Computed values

| crystal | space group | theory | formation energy [eV/atom] | experiment |
|---|---|---|---|---|
| Ba3Ho2P4S16 | #60 | RPBE | -1.1 | - |
| ScAu2 | #139 | vdW-DF-cx | -0.9 | formation enthalpy = -250.2 kJ/mol (high-temperature direct synthesis calorimetry) |
| CrB-type HfPt | - | r²SCAN | -1.3 | formation enthalpy = -226 kJ/mol (experimental value quoted from Gachon et al.) |
| Li2MoO3(TeO3) | P21/c | SCAN | -2.0 | - |
| Laves phase RbBi2 | - | BEEF-vdW | -0.3 | - |
| Rb2Zn3(SeO3)4 | #14 | RPBE | -1.1 | - |
| rock-salt EuTe | Fm-3m | r²SCANh | -2.0 | formation enthalpy = -389.9 kJ/mol (rock-salt, 298 K) |
| chalcopyrite MgSiP2 | - | r²SCAN | -0.5 | - |